Q: What does PBE give for a (11-20) slab of CoNiRu (space group P3m1, No. 156) (6.5 Å film)?
A: The electronic DOS in a window of about ±0.2 eV centered on the Fermi energy is 1.485 states/eV per atom, the spin polarization ratio near the Fermi energy is -23.46 % and the maximum local spin moment is 1.907 μ_B.

Task: estimate the PBE result for a (11-20) slab of C<sub>3</sub>Hf<sub>4</sub>N (space group R-3m, No. 166) (6.6 Å film).
Answer: calculated band gap 0.00 eV

Task: estimate the PET-OMat-S (machine-learned potential) result for neutral antisite Al on the Ni sublattice in Al<sub>5</sub>CuNi<sub>4</sub> (space group P4/m, No. 83) (30-atom cell, from the pure elements).
Answer: energy of formation 1.80 eV

Q: What does r²SCAN give for MnP<sub>2</sub>Ti (space group P-3m1, No. 164)?
A: The electronic DOS in a window of about ±0.4 eV centered on the Fermi energy is 0.464 states/eV per atom, the spin polarization ratio near the Fermi energy is 4.47 % and the maximum local spin moment is 3.540 μ_B.

Task: estimate the SevenNet-0 (machine-learned potential) result for MgO<sub>2</sub>Zn (space group I4<sub>1</sub>/amd, No. 141).
Answer: E<sub>f</sub> -2.04 eV per atom

Q: What does revTPSS give for AsIn<sub>4</sub>P<sub>3</sub> (space group P-43m, No. 215) (remark: doubtful: it includes the strain energy of another functional's geometry)?
A: The E<sub>f</sub> is -0.15 eV per atom.

Task: estimate the PBE result for a (11-20) slab of Pb<sub>5</sub>S<sub>3</sub>SeTe (space group R3m, No. 160) (6.4 Å film).
Answer: IP 4.48 eV

As measured, AuCu3 (Pm-3m) has a formation enthalpy of -28.45 kJ/mol (quoted from Orr).
Task: estimate the PBE result for L12 AuCu3 (space group Pm-3m) (remark: doubtful: it includes the strain energy of another functional's geometry).
Answer: E<sub>f</sub> -0.03 eV per atom